DFT results

Q: What does PBEsol give for ordered Sr0.5Ca2.5Mg2 (space group P4/mmm)?
A: The average volume per atom is 33.5 A^3/atom.

Q: What does r2SCAN give for the (110) surface of La6CN2 (space group P-1) (6.2 Å thick film)?
A: The WF is 2.56 eV.

Task: estimate the MACE-MPA-0 (machine-learned potential) result for VIr2Al8 (space group Immm) (remark: without LO-TO splitting).
Answer: maximum zone-center phonon frequency (no LO-TO splitting) 376 cm^-1

Task: estimate the PBEsol result for SnPb5S3TeSe2 (space group Cm).
Answer: median optical transition energy 2.194 eV, mixing enthalpy with respect to Cm SnPb5S3Te3 and Cm SnPb5S3Se3 0.123 meV/atom and hole effective mass (harmonic mean over directions) 0.164 mₑ

Task: estimate the mBEEF result for Se substituting for Ga in wurtzite GaP (space group P63mc) (4.17% Se).
Answer: net spin magnetisation per cell 1 μB and largest atomic spin magnetic moment 0.223 μB

Task: estimate the HSE06 result for KBiO2 (space group C2/c).
Answer: average volume per atom 19.7 A^3/atom
When it is measured, the volume is 18.92 Å³/atom (diffraction).

Task: estimate the r2SCAN+D3(BJ)-ATM result for a neutral antimony monovacancy (site 3 of 5) in In5Ga2As2Sb5 (space group R3m) (periodic cell with 42 atoms).
Answer: DOS within ~0.4 eV of EF 0.096 states/eV per atom

Task: estimate the PBEsol result for CsPbInBr4Cl2 (space group C2).
Answer: ΔHf -1.29 eV/atom

Task: estimate the r2SCAN result for indium on the zinc site (next to 8 Ca) in Ca6AuZn5 (space group C2/m) (substituted fraction x = 1/15).
Answer: DOS within ~0.4 eV of EF 0.595 states/eV per atom

Task: estimate the PET-MAD-S 1.6 (machine-learned potential) result for aluminum on the tin site (next to 4 Ge) in ordered Sn0.5Ge0.5 (space group R-3m) (substituted fraction x = 1/16).
Answer: substitutional energy -0.12 eV

Q: What does HSE06 give for the (010) surface of ordered In0.4Ga0.6As0.6Sb0.4 (space group Cm) (6.4 Å thick film)?
A: The VBM depth below vacuum is 5.15 eV.

Task: estimate the LDA result for ordered K0.75Na0.25H (space group Pm-3m) (remark: doubtful: the cell and its end members may not have kept one structure).
Answer: mixing enthalpy with respect to Fm-3m KH and Fm-3m NaH 34.21 meV/atom

Q: What does HSE06 give for scandium on the niobium site in A15 niobium-germanium (8.33% Sc-doped)?
A: The DOS within ~0.4 eV of EF is 0.789 states/eV per atom.

Q: What does PBEsol give for the (100) surface of TlAsSe3 (space group P21) (19.1 Å thick film)?
A: The VBM depth below vacuum is 4.71 eV.

Q: What does r2SCAN+rVV10 give for As substituting for Se in W2SeTe3 (space group P-3m1) (1 in 8)?
A: The lattice parameter a is 3.482 Å, the lattice parameter c is 27.80 Å, the mean distance between the dopant and its 3 nearest neighbours is 2.533 Å and the change in cell volume per atom is -0.094 %.

Task: estimate the AM05 result for Rh3In2S2 (space group R-3m).
Answer: computed E_gap 0.00 eV

Task: estimate the r2SCAN result for a neutral aluminum monovacancy in CuInAl4O8 (space group F-43m) (periodic cell with 28 atoms).
Answer: average outward displacement of the defect's nearest neighbors 0.234 Å and maximum host-atom displacement Δr_max 0.355 Å

Q: What does HSE06 give for the (10-10) surface of Sc4AgCu2Ga (space group R-3m) (4.0 Å film)?
A: The WF is 3.22 eV.

Task: estimate the SOGGA result for the (11-20) surface of Cr2HfVN4 (space group R3m) (7.6 Å thick film) (remark: doubtful: it includes the strain energy of another functional's geometry).
Answer: surface energy γ 2.48 J/m²

Task: estimate the r2SCAN result for a neutral interstitial oxygen atom in RbLiSiF6 (space group P312) (27-atom cell, chemical potentials of the pure elements).
Answer: formation enthalpy 2.64 eV

Q: What does PET-MAD-S 1.6 (machine-learned potential) give for the (110) surface of Mg2SSe (space group I-42d) (6.1 Å film)?
A: The surface energy γ is 0.64 J/m².

Task: estimate the r2SCAN result for the (10-10) surface of WPt3 (space group P63/mmc) (9.5 Å film).
Answer: surface energy γ 1.88 J/m²

Task: estimate the HSEsol+SOC result for the (110) surface of CdF2 (cadmium(II) fluoride) (space group P42/mnm) (7.2 Å thick film).
Answer: computed smallest valence-to-conduction band gap at the same k-point 4.663 eV
As measured, bulk CdF2 (Fm-3m) has a smallest direct gap of 8.4 eV.

Task: estimate the r2SCAN result for bismuth on the antimony site in YGa2Sb (space group P4/mmm) (substituted fraction x = 1/8).
Answer: DOS within ~0.4 eV of EF 0.342 states/eV per atom

Q: What does MACE-MPA-0 (machine-learned potential) give for neutral interstitial carbon in Ti2GaC (space group R-3m) (64-atom cell, chemical potentials of the pure elements)?
A: The formation enthalpy is 0.63 eV.

Task: estimate the MS1 result for Ti4MnRh3 (space group P4/mmm) (remark: doubtful: the cells may differ in a second way, such as a distortion that only some of them made, so their differences needn't come from the stated change).
Answer: DOS within ~0.4 eV of EF 0.800 states/eV per atom

Task: estimate the r2SCAN result for Zr15C10N2O3 (space group P-1) (far configuration).
Answer: DOS within ~0.4 eV of EF 0.285 states/eV per atom

Q: What does HSE06 give for the (11-20) surface of BaIrGaO6 (space group P312) (10.4 Å thick film)?
A: The computed smallest valence-to-conduction band gap at the same k-point is 1.012 eV.

Task: estimate the r2SCAN+rVV10 result for the (11-20) surface of Rh3Co4 (space group R-3m) (3.9 Å thick film).
Answer: surface energy γ 2.69 J/m²

Task: estimate the PET-MAD-S 1.6 (machine-learned potential) result for NaMg2AlSe4 (space group I-42m).
Answer: lowest Γ-point phonon frequency excluding acoustic modes (imaginary reported as negative) 70.81 cm^-1

Task: estimate the OFR2 result for ScHfCo4 (space group F-43m).
Answer: DOS within ~0.4 eV of EF 1.288 states/eV per atom

Task: estimate the r2SCAN result for the (100) surface of Ba2InO3Cl (space group P4/nmm) (4.2 Å thick film).
Answer: VBM depth below vacuum 5.20 eV